Rb2CaH2F2 (space group I4/mmm, no. 139) / PBEsol ΔSCF, scaled to measurement / estimated E_abs (Ce³⁺, lowest 4f→5d) 3.30 eV
YWO4 (yttrium tungsten oxide) (space group Cmmm, no. 65) / r²SCAN+U / theoretical smallest direct gap 2.47 eV / theoretical E_gap with SO coupling 1.92 eV
CsKAl2Si2 (space group P4mm) / r²SCAN / G 11 GPa / E 27 GPa
BeZr6Cl12 (beryllium zirconium chloride) (space group R-3, no. 148) / r²SCAN+rVV10 / enthalpy of formation -1.96 eV per atom
Ba3Te2O7 (space group C2/c, no. 15) / PBE0 / magnetization M 0.00 Bohr magnetons per atom
Eu2MoO6 (europium molybdenum oxide) (space group C2/c, no. 15) / r²SCAN / highest magnetic moment on any atom 6.00 Bohr magnetons / volume magnetization μ0M 1.16 T / energy change from FM to the most stable non-FM ordering 4 meV per magnetic atom
AcW2Si2C (space group P4/mmm) / r²SCAN / specific surface energy of the easiest face in its most favourable termination 0.63 J/m²
TlF2 (thallium fluoride) (space group P63mc, no. 186) / r²SCAN / theoretical band-gap energy 1.64 eV
intermetallic KTa14Nb8Bi4 (space group P4/mmm, no. 123) / r²SCAN / bulk modulus K 71 GPa
Zn3BeO4 (zinc beryllium oxide) (space group Cm, no. 8) / HSE06 / magnetization M 0.00 Bohr magnetons per atom
calcium metagermanate (space group R-3, no. 148), (0001) slab / r²SCAN / surface energy 0.92 J/m²
Ca3IrN (calcium iridium nitride) (space group Pnma, no. 62) / r²SCAN / enthalpy of formation -0.55 eV per atom
ordered Ge0.25Si0.75 (space group Pmma, no. 51) / r²SCAN+rVV10 / crystal density 3.15 g/cc / formation energy ΔEcp relative to the most competing phases 6 meV per atom / cohesive energy (E_coh) 4.62 eV per atom
intermetallic CaNi5 (space group F-43m, no. 216) / r²SCAN / crystal density 7.04 g/cc / formation energy ΔEcp relative to the most competing phases 163 meV per atom / cohesive energy (E_coh) 4.14 eV per atom / DOS at EF 1.11 per eV per atom [expt.: CaNi5 (P6/mmm): density = 6.5 g/cm³]
intermetallic Mg2Cu3Be (space group P4332, no. 212), (310) slab / r²SCAN / surface energy 1.58 J/m²
Zr12Au4C9Sb6 (space group P-31m, no. 162) / r²SCAN / crystal density 8.05 g/cc / formation energy ΔEcp relative to the most competing phases 86 meV per atom / cohesive energy (E_coh) 6.04 eV per atom / DOS at EF 0.20 per eV per atom